Computed values

According to r2SCAN meta-GGA, YNiPd2H (space group P4/mmm) has a V/N of 13.3 Å³ per atom.
According to rev-vdW-DF2, Ta2Se (space group P4/nmm) has a V/N of 18.9 Å³ per atom. As measured, it has a volume of 18.67 Å³/atom (diffraction).
According to r²SCAN+rVV10, CaSiO(OH)3Cl (space group P3) has a V/N of 11.1 Å³ per atom.
At the r2SCAN meta-GGA level, Rb2CoFeS4 (space group C2) shows a V/N of 26.8 Å³ per atom.
At the r²SCAN+rVV10 level, Cu3Mo2Cl9 (space group R32) shows a V/N of 24.5 Å³ per atom.
According to r2SCAN meta-GGA, NaCuZnF6 (space group R-3) has a V/N of 11.9 Å³ per atom.
According to r2SCAN meta-GGA, Li3SrMnN3 (space group R-3) has a V/N of 11.6 Å³ per atom. In experiments on it, the volume is 11.82 Å³/atom (diffraction).
At the r2SCAN meta-GGA level, Li2Si2O5 (LS2) (space group P2/c) shows a V/N of 11.6 Å³ per atom. Experiment gives Li2Si2O5 (Ccc2) a volume of 11.23 Å³/atom (293 K, diffraction).
At the r2SCAN meta-GGA level, Ba2LuBiO6 (space group I4/m) shows a V/N of 15.5 Å³ per atom.
At the DFT (PBEsol) level, Li3InCl6 (lithium hexachloroindate) (space group Fmmm) shows a V/N of 20.7 Å³ per atom.
According to r²SCAN+rVV10, VMnNi6 (space group P4/mmm) has a V/N of 10.9 Å³ per atom.
According to r2SCAN meta-GGA, CaLaAl2 (space group Amm2) has a V/N of 26.3 Å³ per atom.
According to HSEsol, Cs2BiInCl6 (space group C2/m) has a V/N of 35.1 Å³ per atom.
At the r2SCAN meta-GGA level, Hf3Rh4Ge4 (space group Immm) shows a V/N of 16.2 Å³ per atom.
According to r2SCAN meta-GGA, TeO2 (space group Pc) has a V/N of 15.8 Å³ per atom. Experimentally, TeO2 (P41212) has a volume of 14.70 Å³/atom (diffraction).
At the r²SCAN+U level, MnO2 (manganese(IV) oxide) (space group C2/m) shows a V/N of 10.1 Å³ per atom. In experiments on MnO2 (P42/mnm), the volume is 9.30 Å³/atom (diffraction).
At the r²SCAN+rVV10 level, ZrCuSiAs (space group P4/nmm) shows a V/N of 16.0 Å³ per atom.
According to r²SCAN+rVV10, Pt3PbP (space group P4/nmm) has a V/N of 17.9 Å³ per atom.
At the r2SCAN meta-GGA level, Ca2Pt2Si (space group C2/c) shows a V/N of 20.7 Å³ per atom.
At the r2SCAN meta-GGA level, ReF4 (rhenium(IV) fluoride) (space group I4/mmm) shows a V/N of 12.3 Å³ per atom.
According to r²SCAN+U, U2O4Br3Cl (space group C2/m) has a V/N of 38.5 Å³ per atom.
According to r²SCAN+U, LiVF3 (space group R3c) has a V/N of 10.9 Å³ per atom.
At the DFT (PBE) level, GaPO4 (gallium(III) phosphate) (space group I-4) shows a V/N of 15.6 Å³ per atom. In experiments on GaPO4 (P3121), the volume is 12.60 Å³/atom (173 K, diffraction).
According to r2SCAN meta-GGA, CoRuAs4 (space group P2/m) has a V/N of 16.1 Å³ per atom.